How well do first-principles methods describe Na2SrGeS4 (R3c)?

### Lattice constant a
| source | value | notes |
|---|---|---|
| revPBE | 24.29 Å | calculated |
| HSE | 23.76 Å | calculated |
| HSEsol | 23.46 Å | calculated |
| GGA-PBE | 23.9 Å | calculated |
| r2SCANh | 23.65 Å | calculated |
| MS2 | 23.6 Å | calculated |
| r2SCAN+D3 | 23.42 Å | calculated |
| OFR2 | 23.4 Å | calculated |
| r²SCAN | 23.67 Å | calculated |
| PBE0 | 23.74 Å | calculated |
| DFT-LDA | 23.06 Å | calculated |
| r2SCAN+D4 | 23.54 Å | calculated |
| optB86b-vdW | 23.52 Å | calculated |
| GGA-PBEsol | 23.48 Å | calculated |
| experiment | 23.543 Å | 296 K, diffraction |

### Density
| source | value | notes |
|---|---|---|
| r²SCAN | 2.96 g/cm³ | calculated |
| experiment | 2.998 g/cm³ | trigonal, calculated from X-ray cell |

### Lattice constant c
| source | value | notes |
|---|---|---|
| HSE | 6.962 Å | calculated |
| revTPSS | 6.961 Å | calculated |
| DFT-LDA | 6.805 Å | calculated |
| HSE06+D3 | 6.833 Å | calculated |
| GGA-PBE | 7.011 Å | calculated |
| SCAN | 6.915 Å | calculated |
| BLYP | 7.142 Å | calculated |
| r2SCAN0 | 6.924 Å | calculated |
| GGA-PBEsol | 6.9 Å | calculated |
| r2SCAN+rVV10 | 6.912 Å | calculated |
| BEEF-vdW | 7.03 Å | calculated |
| r²SCAN | 6.948 Å | calculated |
| optB86b-vdW | 6.933 Å | calculated |
| RPBE | 7.128 Å | calculated |
| experiment | 6.946 Å | 296 K, diffraction |

### Volume
| source | value | notes |
|---|---|---|
| revPBE+D3 | 22.26 Å³/atom | calculated |
| HSE | 23.65 Å³/atom | calculated |
| HSE06+D3 | 21.9 Å³/atom | calculated |
| vdW-DF3-opt2 | 22.93 Å³/atom | calculated |
| DFT-LDA | 21.76 Å³/atom | calculated |
| rev-vdW-DF2 | 23.17 Å³/atom | calculated |
| GGA-PBEsol | 22.88 Å³/atom | calculated |
| SCAN | 23.01 Å³/atom | calculated |
| GGA-PBE | 24.09 Å³/atom | calculated |
| revPBE | 25.21 Å³/atom | calculated |
| PBE0 | 23.6 Å³/atom | calculated |
| revTPSS | 23.57 Å³/atom | calculated |
| r²SCAN | 23.42 Å³/atom | calculated |
| MS2 | 23.22 Å³/atom | calculated |
| experiment | 23.15 Å³/atom | 296 K, diffraction |

### Band gap
| source | value | notes |
|---|---|---|
| r²SCAN | 3.16 eV | calculated |
| r2SCAN-L | 2.93 eV | calculated |
| HSE06, on the r2SCAN structure | 3.82 eV | calculated |
| LAK | 3.37 eV | calculated |
| HISS, on the r2SCAN structure | 4.37 eV | calculated |
| r2SCAN0 | 4.91 eV | calculated |
| DFT-LDA | 2.57 eV | calculated |
| GGA-PBEsol | 2.59 eV | calculated |
| HSE06 with spin-orbit coupling, on the r2SCAN structure | 3.82 eV | calculated |
| SCAN | 3.09 eV | calculated |
| HSE | 3.82 eV | calculated |
| PBE0 | 4.53 eV | calculated |
| vdW-DF3-opt2 | 2.49 eV | calculated |
| G0W0@PBE, on the r2SCAN structure | 4.34 eV | calculated |
| experiment | 3.8 eV | powder, optical absorption edge |